| crystal | space group | case | functional | remark | result | lab value |
|---|---|---|---|---|---|---|
| B2SbP | P-4m2, tetragonal | - | PBEsol | - | shear modulus (Hill average) 111.5 GPa; Young's modulus (Hill average) 261.0 GPa; elastic constant C11 298.2 GPa; elastic constant C12 23.75 GPa; elastic constant C13 71.35 GPa | - |
| Ni4Si3Ge | Pm | -2.25% biaxial strain in the (010) plane | GFN1-xTB (tight binding) | doubtful: it relaxed to a cell whose proportions differ from the given one's by over 8% | volume 13.6 Å³/atom | - |
| ilmenite-type MnNiO3 | R-3 | -2.4% biaxial strain in the (11-20) plane | PBEsol | doubtful | mean electron mass 2.59 m_e | - |
| LuCrO3 | Pnma | at 6 GPa | PBEsol | not the ground state | lattice constant a 5.462 Å; lattice constant b 7.351 Å; lattice constant c 5.068 Å; density 8.975 g/cm³; mean distance to the nearest neighbour 1.993 Å; longest distance from Lu to its first shell of neighbours 2.586 Å | LuCrO3 (orthorhombic perovskite (GdFeO3 type), Pnma): a = 5.502, b = 7.481, c = 5.179 Å (295 K, Pnma setting, neutron powder diffraction, on the paper's own axes) |
| Al2NP | P-4m2 | - | PBE+D3(BJ) | - | elastic constant C33 162.0 GPa; elastic constant C44 90.63 GPa; Poisson's ratio (Hill average) 0.277; Vickers hardness (empirical estimate) 9.692 GPa; longitudinal speed of sound in a polycrystal 8.621 km/s; transverse speed of sound in a polycrystal 4.790 km/s | - |
| W2Mo3 | C2/m, monoclinic | -0.75% uniaxial strain along [100] | r2SCAN | - | density of states within about 0.2 eV of the Fermi level 0.500 states/eV per atom; energy relative to the unstrained cell 1.096 meV/atom; uniaxial stress, positive in tension -2.935 GPa | - |
| hexagonal Gd2O3 | P-3m1 | -0.5% biaxial strain in the (0001) plane | rigid-ion Morse (force field) | - | energy relative to the unstrained cell 0.436 meV/atom; mean in-plane stress, positive in tension -0.952 GPa | - |
| fluorite-type SnO2 | - | - | r2SCAN | - | calculated band gap 0.81 eV | SnO2 (P42/mnm): band gap 3.6 eV (n-type) |
| Si2P2O | I4/mmm, tetragonal | - | PBE | - | density 2.298 g/cm³; mean distance to the nearest neighbour 1.928 Å; lattice constant a 4.408 Å; lattice constant c 9.975 Å; mean distance from the P site to its 4 nearest neighbours 2.365 Å | - |
| Ba3ZrTi2O9 | Pmm2, orthorhombic | - | PBE | doubtful | hole mass (harmonic mean over directions) 1.321 m_e | - |
| RuPdTi2Ge4 | Pm | - | SevenNet-0 (machine-learned potential) | - | energy of formation -0.51 eV/atom | - |
| SiGe | P6_3/mmc, hexagonal | - | PBEsol | - | density of states within about 0.2 eV of the Fermi level 0.364 states/eV per atom; mean Fermi velocity 11.19 10⁵ m/s; energy relative to the Cm structure 242.4 meV/atom | - |
| YIn2AlN4 | Pm, monoclinic | - | PBEsol | - | mean electron mass 0.14 m_e | - |
| Cd5S4Se | R3m | - | PBE | - | hole mass (harmonic mean over directions) 0.344 m_e | - |
| tetragonal WO3 | P4/nmm, tetragonal | - | rev-vdW-DF2 | - | bulk modulus 174 GPa | WO3 (P21/c): bulk modulus 27 GPa |
| FePd6Au | P4/mmm, tetragonal | +0.5% biaxial strain in the (110) plane | MACE-MPA-0 (machine-learned potential) | - | energy relative to the unstrained cell 0.647 meV/atom; mean in-plane stress, positive in tension 1.341 GPa | - |